Calculations on Ba2Cu2CoO2S2 in I4/mmm with r2SCAN yield a density of states within about 0.4 eV of the Fermi level of 0.126 states/eV per atom and a largest spin moment on one atom of 2.426 μB. In the lab, it shows an ordered moment of 4.5 μB (for Co, 5 K, powder neutron diffraction).

With rev-vdW-DF2, we obtain for a Ga atom occupying a Zn lattice site (site 1 of 2) in Zn3Cu13 in P-6m2 (1/9 substitution) a density of states within about 0.4 eV of the Fermi level of 0.281 states/eV per atom.

With r2SCAN+rVV10, we obtain for a neutral vacant Ga site in ordered BaGa0.5Al0.5 in R3m (28-site supercell) a density of states within about 0.4 eV of the Fermi level of 0.851 states/eV per atom.

Calculations on As substituting for Ge in BaPdSiGe2 in I4mm (1 in 10) with HSE06 yield a density of states within about 0.4 eV of the Fermi level of 0.301 states/eV per atom.

With r2SCAN+rVV10, we obtain for a Tl atom occupying an Al lattice site (site 2 of 3) in Al4Pt3MnY2 in C222 (1/12 substitution) a density of states within about 0.4 eV of the Fermi level of 0.568 states/eV per atom, a spin polarisation near the Fermi level of -3.45 %, a net spin moment of the cell of 10.09 μB and a largest spin moment on one atom of 3.762 μB.

With MS1, we obtain for a neutral Sr vacancy in Sr2Au3Al4Sb in P-4m2 (30-atom cell) a density of states within about 0.4 eV of the Fermi level of 0.416 states/eV per atom.

With r2SCAN+SOC, we obtain for S substituting for C (6-fold site) in Nb2VCN2 in P3m1 (1 in 8) a density of states within about 0.4 eV of the Fermi level of 0.405 states/eV per atom.

Calculations on ordered Hf0.2Ti0.8Se1.6Te0.4 in P-3m1 with HSE06+D3(BJ) yield a density of states within about 0.4 eV of the Fermi level of 0.228 states/eV per atom.

With rev-vdW-DF2, we obtain for a neutral vacant Ge site in Al4AgLaGe2 in R-3m (32-site supercell) a density of states within about 0.4 eV of the Fermi level of 0.292 states/eV per atom.

Calculations on a Zn atom occupying a Si lattice site in pentatitanium trisilicide in P63/mcm (1/18 substitution) with r2SCAN+rVV10 yield a density of states within about 0.4 eV of the Fermi level of 0.636 states/eV per atom.

Calculations on a C atom occupying a Se lattice site in Zr3Se2 in I4/mmm (dopant: C, 3.85%) with HISS yield a density of states within about 0.4 eV of the Fermi level of 0.295 states/eV per atom.

Calculations on Mo5B2As in I4/mcm with r2SCAN+SOC yield a density of states within about 0.4 eV of the Fermi level of 0.655 states/eV per atom.

Calculations on a Cd atom occupying a Sn lattice site in A15 SnMo3 in Pm-3n (1/8 substitution) with PBEsol yield a density of states within about 0.4 eV of the Fermi level of 0.565 states/eV per atom.

With OFR2, we obtain for gamma-CuTi-type AgTi a density of states within about 0.4 eV of the Fermi level of 0.557 states/eV per atom.

With r2SCAN, we obtain for Cu substituting for Co in FeCo2F6 in P-31m (1 in 6) (remark: doubtful: the cells may differ in a second way, such as a distortion that only some of them made, so their differences needn't come from the stated change) a density of states within about 0.4 eV of the Fermi level of 0.432 states/eV per atom and a spin polarisation near the Fermi level of -3.62 %.

Calculations on wolfram in Pm-3n with vdW-DF-cx yield a density of states within about 0.4 eV of the Fermi level of 0.437 states/eV per atom.

With r2SCAN+SOC, we obtain for La3Y3ScSe8 in R-3m a density of states within about 0.4 eV of the Fermi level of 0.510 states/eV per atom.

With r2SCAN, we obtain for a neutral O vacancy in La2ZnO2 in I4/mmm (25-atom cell) a density of states within about 0.4 eV of the Fermi level of 0.566 states/eV per atom.

Calculations on a S atom occupying a Se lattice site (site 3 of 5) in ordered HfSe1.25Te0.75 in P3m1 (1/15 substitution) with r2SCAN+D3(BJ) (remark: doubtful: the average over energy may be far from the value at the Fermi level itself, and can even change the other way) yield a density of states within about 0.4 eV of the Fermi level of 0.166 states/eV per atom.

With HSE06, we obtain for a Sb atom occupying a Si lattice site in Co4Ca3Si4 in I-42m (1/12 substitution) a density of states within about 0.4 eV of the Fermi level of 0.398 states/eV per atom.

Calculations on Ce2GeBr2 in P-3m1 with rev-vdW-DF2 (remark: doubtful: the average over energy may be far from the value at the Fermi level itself, and can even change the other way) yield a density of states within about 0.4 eV of the Fermi level of 2.916 states/eV per atom.

With r2SCAN, we obtain for ordered Sr2Sb0.5As0.5 in P4/mmm a density of states within about 0.4 eV of the Fermi level of 0.460 states/eV per atom.

With r2SCAN, we obtain for a Sn atom occupying a Hf lattice site (site 1 of 2) in TiZrHfN3 in P-6m2 (1/8 substitution) a density of states within about 0.4 eV of the Fermi level of 0.303 states/eV per atom.

With N12, we obtain for TiPdAl in P63/mmc a density of states within about 0.4 eV of the Fermi level of 0.759 states/eV per atom.